crystal	space group	system	method	remark	volume [Å³/atom]	experiment
LiNa2F6	P321	-	r²SCAN	-	11	-
Ti5Ni4Pt	P4/mmm	-	EAM (force field)	doubtful: it relaxed to a cell whose proportions differ from the given one's by over 8%	15	-
kesterite Cu2ZnSnS4	-	[110] axis strained uniaxially by -1.2%	SG4	-	19	unstrained Cu2ZnSnS4 (I-4): volume 20.02 Å³/atom (293 K, diffraction)
In2Ga2BAs5	C2, monoclinic	-	r²SCAN	-	23	-
CuOF	Pna21, orthorhombic	-	HSE06+D3(BJ)	-	11	-
AgVO3	R-3, rhombohedral	-	LDA	-	11	AgVO3 (C2/c): volume 14.08 Å³/atom (diffraction)
LaZn2GeC	Cmcm, orthorhombic	+1.6% biaxial strain parallel to (001)	GGA-PBEsol	-	17	-
marcasite FeTe2	Pnnm, orthorhombic	-	MACE-MPA-0 (machine-learned potential)	-	21	volume 21.44 Å³/atom (diffraction)
U4Te3O4	I4/mmm	+3% uniaxial strain along [001]	MACE-MPA-0 (machine-learned potential)	-	20	-
TaW4Cr4	I4/mmm, tetragonal	+1% biaxial strain parallel to (001)	r²SCAN	-	14	-
ZrTa5Si4	P4/m, tetragonal	-	GGA-PBEsol	-	16	-
MgZn3Te4	P-43m, cubic	-	r²SCAN	-	30	-
Ag2AuAl	P4/mmm	-	AM05	-	16	-
LaCrO3	Imma, orthorhombic	-	GGA-PBEsol	-	11	LaCrO3 (Pnma): volume 11.71 Å³/atom (diffraction)
W2B	I4/mcm, tetragonal	under an applied pressure of 6 GPa	HISS+SOC	-	12	W2B (I4/mcm) at ambient pressure: volume 12.26 Å³/atom (diffraction)
Nb6NiPt	Pm-3, cubic	-	PET-OMat-S (machine-learned potential)	-	17	-
V5CrFe4	P4/mmm, tetragonal	-	rVV10	doubtful	12	-
Ru2CoNiAl4	P4mm, tetragonal	-	HISS+SOC	-	12	-
UPdZn4	F-43m, cubic	-	SevenNet-l3i5 (machine-learned potential)	-	17	-
hexagonal U2N3	-	-	LDA	-	13	volume 13.82 Å³/atom (diffraction)
CsInMo2O8	P-3m1, trigonal	-	GGA-PBEsol	-	20	-
NbGeO4	Cmmm, orthorhombic	-2% biaxial strain parallel to (001)	r²SCAN	-	10	-
Hf8Ru3Zn	P4/mmm, tetragonal	-	GGA-PBEsol	-	18	-
NbMn4Mo5	P4/mmm, tetragonal	-	r²SCAN	doubtful	15	-